Er4Si2O7S3 (I41/amd): calculated and measured properties

Volume: calculated: DFT-r2SCAN 14.08 Å³/atom | experiment: 14.22 Å³/atom (diffraction)
Density: calculated: DFT-r2SCAN 6.88 g/cm³ | experiment: 6.813 g/cm³ (tetragonal, from X-ray lattice parameters)